| Formula | Symmetry | Case | Method | Result | experiment |
|---|---|---|---|---|---|
| ordered CaIn0.5Ga0.5N | P4mm, No. 99 | at a pressure of 6 GPa | DFT-r2SCAN | lattice constant a 3.524 Å; lattice constant c 7.712 Å; density 5.075 g/cm³; mean distance to the nearest neighbour 2.077 Å; shortest distance from Ca to its first shell of neighbours 2.331 Å; longest distance from Ca to its first shell of neighbours 2.499 Å | - |
| Li2H4O2BrI | Pmm2, No. 25 | +0.5% [001] uniaxial strain | DFT-r2SCAN | lattice constant a 4.203 Å; lattice constant b 6.184 Å; lattice constant c 5.488 Å; density 2.989 g/cm³; mean distance to the nearest neighbour 1.503 Å; shortest distance from Li to its first shell of neighbours 2.033 Å | - |
| scandium dioxide (ScO2) | C2/m, No. 12 | +1.5% [100] uniaxial strain | DFT-HSE06 | lattice constant a 6.651 Å; lattice constant b 3.347 Å; lattice constant c 5.712 Å; density 4.039 g/cm³; mean distance to the nearest neighbour 1.879 Å; shortest distance from O to its first shell of neighbours 1.425 Å | - |
| CaAgSb | P6_3mc, No. 186 | - | DFT-r2SCAN | lattice constant a 4.737 Å; lattice constant c 7.737 Å; density 5.958 g/cm³; mean distance to the nearest neighbour 2.921 Å | - |
| Sr3Lu4O9 | R3, No. 146 | - | DFT-HSE06 | lattice constant a 5.868 Å; lattice constant c 24.80 Å; density 7.455 g/cm³; mean distance to the nearest neighbour 2.234 Å | - |
| RbSr2O6I | R-3, No. 148 | - | DFT-r2SCAN | lattice constant a 6.297 Å; lattice constant c 14.43 Å; density 4.862 g/cm³; mean distance to the nearest neighbour 2.092 Å; mean distance from Sr to its 6 nearest neighbours 2.577 Å | - |
| LiYI4 | P2/m, No. 10 | - | HSE06+D3 | lattice constant a 7.529 Å; lattice constant b 4.325 Å; lattice constant c 7.422 Å; density 4.356 g/cm³; mean distance to the nearest neighbour 2.999 Å; mean distance from Y to its 6 nearest neighbours 3.024 Å | - |
| InBiS | C2/m | - | r2SCAN+D3(BJ) | lattice constant a 12.47 Å; lattice constant b 4.082 Å; lattice constant c 7.853 Å; density 6.537 g/cm³; mean distance to the nearest neighbour 2.663 Å; mean distance from In to its 4 nearest neighbours 2.644 Å | - |
| TaWMo2C4 | Pmm2, No. 25 | - | DFT-r2SCAN | lattice constant a 2.939 Å; lattice constant b 5.682 Å; lattice constant c 5.094 Å; density 11.80 g/cm³; mean distance to the nearest neighbour 2.191 Å | - |
| dihafnium sulfide (Hf2S) | P-3m1, No. 164 | - | DFT-r2SCAN | lattice constant a 3.430 Å; lattice constant c 5.687 Å; density 11.15 g/cm³; mean distance to the nearest neighbour 2.592 Å; mean distance from Hf to its 3 nearest neighbours 2.592 Å | Hf2S (P63/mmc): density 11 g/cm³ (x-ray) |
| hexagonal trisodium antimonide | P6_3/mmc, No. 194 | at a pressure of 4 GPa | DFT-HSE06 | lattice constant a 5.091 Å; lattice constant c 8.997 Å; density 3.136 g/cm³; mean distance to the nearest neighbour 2.958 Å; shortest distance from Sb to its first shell of neighbours 2.940 Å; longest distance from Sb to its first shell of neighbours 3.295 Å | Na3Sb (P63/mmc) at ambient pressure: a = 5.366 Å; Na3Sb (hexagonal, P63/mmc) at ambient pressure: density 2.67 g/cm³ (calculated density) |
| ordered Mg0.25Cd0.5Hg0.25Te | Pm, No. 6 | - | DFT-HSE06 | lattice constant a 7.988 Å; lattice constant b 4.635 Å; lattice constant c 8.000 Å; density 5.703 g/cm³; mean distance to the nearest neighbour 2.820 Å; β of the conventional cell 109.3 ° | - |
| In7P2As2Sb3 | R3m, No. 160 | - | DFT-r2SCAN | lattice constant a 4.415 Å; lattice constant c 75.86 Å; density 5.372 g/cm³; mean distance to the nearest neighbour 2.657 Å; shortest distance from P to its first shell of neighbours 2.560 Å; longest distance from P to its first shell of neighbours 2.655 Å | - |
| CoPtCu10 | C2/m, No. 12 | at a pressure of 3 GPa | DFT-r2SCAN | lattice constant a 7.283 Å; lattice constant b 7.201 Å; lattice constant c 5.639 Å; density 10.55 g/cm³; mean distance to the nearest neighbour 2.508 Å; shortest distance from Pt to its first shell of neighbours 2.561 Å | - |
| CsBaF3 | R3c, No. 161 | - | DFT-r2SCAN | lattice constant a 7.092 Å; lattice constant c 17.12 Å; density 4.371 g/cm³; mean distance to the nearest neighbour 2.651 Å | - |
| HfZrTi2As2 | I4mm | at 2.5 GPa | DFT-r2SCAN | lattice constant a 3.741 Å; lattice constant c 14.73 Å; density 8.299 g/cm³; mean distance to the nearest neighbour 2.688 Å; shortest distance from Hf to its first shell of neighbours 2.743 Å; longest distance from Hf to its first shell of neighbours 2.817 Å | - |
| BaMgBiF | P4/nmm, No. 129 | -2% equibiaxial strain in (001) | DFT-r2SCAN | lattice constant a 4.573 Å; lattice constant c 10.13 Å; density 6.106 g/cm³; mean distance to the nearest neighbour 2.803 Å; shortest distance from F to its first shell of neighbours 2.677 Å; longest distance from F to its first shell of neighbours 2.677 Å | unstrained BaMgBiF (LaOAgS-type (1111) tetragonal, P4/nmm): a = 4.636, c = 9.86 Å (293 K, powder XRD) |
| AlB2-type niobium diboride | - | - | DFT-r2SCAN | lattice constant a 3.101 Å; lattice constant c 3.325 Å; density 6.867 g/cm³; mean distance to the nearest neighbour 2.008 Å; mean distance from Nb to its 12 nearest neighbours 2.443 Å | a = 3.086, c = 3.306 Å (AlB2 type, X-ray diffraction), density 6.97 g/cm³ (hexagonal) |
| GaB2P3 | P3m1, No. 156 | - | DFT-r2SCAN | lattice constant a 3.411 Å; lattice constant c 8.524 Å; density 3.563 g/cm³; mean distance to the nearest neighbour 2.022 Å; shortest distance from P to its first shell of neighbours 1.960 Å; longest distance from P to its first shell of neighbours 2.066 Å | - |
| TiPd2Zn | I4/mmm, No. 139 | - | DFT-r2SCAN | lattice constant a 3.953 Å; lattice constant c 7.440 Å; density 9.316 g/cm³; mean distance to the nearest neighbour 2.714 Å | - |
| MoSSe | Cm, No. 8 | +2.25% equibiaxial strain in (100) | r2SCAN+D3(BJ) | lattice constant a 12.66 Å; lattice constant b 3.310 Å; lattice constant c 5.718 Å; density 5.787 g/cm³; mean distance to the nearest neighbour 2.455 Å; shortest distance from Se to its first shell of neighbours 2.541 Å | - |
| Gd3AlO | P-4m2, No. 115 | - | DFT-PBEsol | lattice constant a 4.726 Å; lattice constant c 4.728 Å; density 8.094 g/cm³; mean distance to the nearest neighbour 2.558 Å | - |
| BaSrCa2Sb2O | I4mm | - | DFT-HSE06 | lattice constant a 4.837 Å; lattice constant c 17.48 Å; density 4.585 g/cm³; mean distance to the nearest neighbour 2.808 Å | - |
| Pb4CdSTe4 | R-3m, No. 166 | - | DFT-HSE06 | lattice constant a 4.468 Å; lattice constant c 54.62 Å; density 7.827 g/cm³; mean distance to the nearest neighbour 3.117 Å; shortest distance from S to its first shell of neighbours 3.030 Å; longest distance from S to its first shell of neighbours 3.030 Å | - |
| ordered Mg0.2Hg0.4Zn0.4Te | I-4m2, No. 119 | - | DFT-HSE06 | lattice constant a 4.498 Å; lattice constant c 32.05 Å; density 6.117 g/cm³; mean distance to the nearest neighbour 2.738 Å | - |
| AlB2-type tantalum diboride | P6/mmm, No. 191 | - | DFT-r2SCAN | lattice constant a 3.088 Å; lattice constant c 3.311 Å; density 12.30 g/cm³; mean distance to the nearest neighbour 1.999 Å; mean distance from Ta to its 12 nearest neighbours 2.433 Å | a = 3.096, c = 3.224 Å (polycrystal, X-ray diffraction), density 12620 kg/m³ (hexagonal) |
| TiSi2C3 | Imm2 | - | DFT-r2SCAN | lattice constant a 3.140 Å; lattice constant b 9.579 Å; lattice constant c 4.488 Å; density 3.446 g/cm³; mean distance to the nearest neighbour 1.912 Å | - |
| TaAu2Cu | P4/mmm, No. 123 | - | DFT-r2SCAN | lattice constant a 2.935 Å; lattice constant c 7.384 Å; density 16.67 g/cm³; mean distance to the nearest neighbour 2.735 Å | - |
| TiRu3Al2 | Cmmm, No. 65 | - | DFT-r2SCAN | lattice constant a 4.243 Å; lattice constant b 12.70 Å; lattice constant c 3.037 Å; density 8.217 g/cm³; mean distance to the nearest neighbour 2.597 Å | - |
| InAl5N4As2 | R3 | +2.4% biaxial strain in the (0001) plane | DFT-r2SCAN | lattice constant a 6.161 Å; lattice constant c 17.88 Å; density 3.862 g/cm³; mean distance to the nearest neighbour 2.008 Å; shortest distance from N to its first shell of neighbours 1.853 Å; longest distance from N to its first shell of neighbours 1.964 Å | - |
| MgLu2GeO6 | R3, No. 146 | +2.4% equibiaxial strain in (0001) | DFT-r2SCAN | lattice constant a 5.457 Å; lattice constant c 13.25 Å; density 7.913 g/cm³; mean distance to the nearest neighbour 1.993 Å; shortest distance from O to its first shell of neighbours 1.898 Å; longest distance from O to its first shell of neighbours 2.316 Å | - |
| Zr5TaSi4 | P4/m, No. 83 | - | DFT-r2SCAN | lattice constant a 6.976 Å; lattice constant c 3.733 Å; density 6.848 g/cm³; mean distance to the nearest neighbour 2.619 Å | - |